As3 Ga6 P2 Sb1 (Cm, #8)
functional: PBE0
theoretical band gap: 1.51 eV

Cd1 Hg2 S1 Se2 (Cmc2_1, #36)
functional: HISS
theoretical band gap: 0.97 eV

Ir4 Ru1 Sc6 (Immm, #71)
functional: HSE06 hybrid DFT
theoretical band gap: 0.00 eV

Sc2SbSe (Pmmn), (001) surface, 6.9 Å film
functional: r2SCAN meta-GGA
theoretical band gap: 0.00 eV

MgZrPdZn (F-43m), (110) surface, 4.6 Å film
functional: HISS
theoretical band gap: 0.00 eV

Hf2 Sn1 (001) (I4/mmm, #139), 14.4 Å slab
functional: r2SCAN meta-GGA
theoretical band gap: 0.00 eV

RuPdAs (F-43m), (110) surface, 12.1 Å film
functional: HSE06 hybrid DFT
theoretical band gap: 0.00 eV

Ba1 K1 Sb1 (11-20) (P6_3/mmc, #194), 6.0 Å slab
functional: WC
remark: doubtful: the gap is so narrow that the bands may be crossed or inverted
theoretical band gap: 0.10 eV

Cu1 Ga2 La1 Mg1 (100) (I-4m2, #119), 8.5 Å slab
functional: HSE06 hybrid DFT
theoretical band gap: 0.00 eV

As2 Cs4 Zn1 (11-20) (R-3m, #166), 9.2 Å slab
functional: optB88-vdW
theoretical band gap: 0.31 eV

zirconium(IV) selenide (P-6m2, #187), isolated sheet, 3-layer stack
functional: HSE03
theoretical band gap: 0.39 eV
lab value: ZrSe2 (P-3m1): band gap = 1.1 eV (film, doped, 1 layer, 300 K, ARPES)

strontium metatantalate (C2/m, #12)
functional: revM11
theoretical band gap: 11.52 eV
lab value: SrTa2O6 (phase not stated): band gap = 4.4 eV (powder)

Ir1 Ti2 V2 (110) (I4/mmm, #139), 8.6 Å slab
functional: DFT-LDA
theoretical band gap: 0.00 eV

Co2 Ni1 Si3, (11-20) thin film, thickness ≈ 8 Å, indexed as {110} in the underlying cubic cell, Ir substituted for the outermost Co
functional: HSE03+SOC
theoretical band gap: 0.00 eV

MnCo2Al3 (P4/mmm), (110) surface, 6.0 Å film
functional: PBEsol+DMFT
theoretical band gap: 0.00 eV

Fr2KI3 (P-3m1)
functional: DD-PBE0
theoretical band gap: 5.73 eV